Computed values

SrCa4O5 [R-3m] by r²SCAN+U -> enthalpy of formation -3.23 eV atom⁻¹
CaLa2TiO6 [P2_1/c] by r²SCANh -> net magnetic moment μ 0.00 μB/atom
NpIr2Sn2 [P4/nmm] by r2SCAN -> mean atomic volume 21.3 Å³ per atom
BeAl2Se4 [R3m] by HSEsol -> calculated band gap 1.52 eV
Ba2AgTaO6 [Fm-3m] by r2SCAN -> net magnetic moment μ 0.00 μB/atom
Rb2CrSiTe4 [I222] by r2SCAN -> enthalpy of formation -0.65 eV atom⁻¹
Mn2GeO6 [P2_1] by r2SCAN -> current spin polarization P (maximized over direction) 0.0 %, max. AM spin splitting 0.00 eV, average AM spin splitting 0.000 eV, energy of the lowest non-altermagnetic order relative to the lowest altermagnetic order -3.7 meV per magnetic atom
Mg2BeP2 [P2_1/c] by HSEsol -> enthalpy of formation -0.60 eV atom⁻¹
IrTeI [F-43m], gap: HSE06, wavelength: 589, thickness: 500 by HSE06, changed by as much as spin-orbit coupling changes PBE's -> calculated band gap with SOC 1.51 eV
Rh3PdSi4 [R3] by r2SCAN -> bulk modulus B_0 229 GPa
ilmenite MgTiO3 by r2SCAN -> mean atomic volume 10.2 Å³ per atom [observed: volume = 10.26 Å³/atom (diffraction)]
CrB3Se6 [P6_3/m] by r2SCAN -> net magnetic moment μ 0.30 μB/atom
ScNiSn [P6_3mc] by r2SCAN -> net magnetic moment μ 0.00 μB/atom
Nb4O3 [Pm-3m] by PBE -> mean atomic volume 12.2 Å³ per atom
VNi2B4 [Immm] by r2SCAN -> mass density 6.38 g/cm³, decomposition energy ΔE_d (compound minus competing phases) 0 meV per atom, E_coh per atom 6.01 eV atom⁻¹, density of states at the Fermi level 0.50 per eV per atom
LuBi(BO3)2 [P2_1] by HSE06 -> calculated direct band gap 5.31 eV
rocksalt TaO by r2SCAN -> net magnetic moment μ 0.00 μB/atom
Ca2MnSbO6 [P-1] by r2SCAN -> modulus of rigidity (G) 82 GPa, Young modulus 210 GPa
NpAlB4 [Pbam] by r2SCAN -> mean atomic volume 10.3 Å³ per atom
ErCuSi [P6_3/mmc] by r2SCAN -> mean atomic volume 17.9 Å³ per atom [observed: volume = 17.96 Å³/atom (diffraction)]
DyAgSb2 [P4/nmm] by PBE -> enthalpy of formation -0.62 eV atom⁻¹
NaCuCl2 [I-42d] by PBE -> mean atomic volume 24.6 Å³ per atom
LuTaC2 [R-3m] by r2SCAN -> enthalpy of formation -0.75 eV atom⁻¹
Ba6NiZn3 [C2/m] by r2SCAN -> enthalpy of formation -0.07 eV atom⁻¹